Calculated properties

| Compound | Space group | System | Theory | Remark | V/N [Å³ per atom] | measured |
|---|---|---|---|---|---|---|
| scandium antimonide | Pm-3m, No. 221 | - | DFT-PBEsol | - | 22.8 | ScSb (Fm-3m): volume 24.87 Å³/atom (diffraction) |
| IrPdNi4Ge4Si2 | I4mm | +2.4% biaxial strain in the (100) plane | DFT-PBEsol | - | 14.0 | - |
| Sn2Zn3Se2Te3 | Imm2 | - | DFT-r2SCAN | - | 24.9 | - |
| Pt7Ni5 | Pmm2, No. 25 | -2% (010) biaxial strain | DFT-r2SCAN | doubtful | 13.4 | - |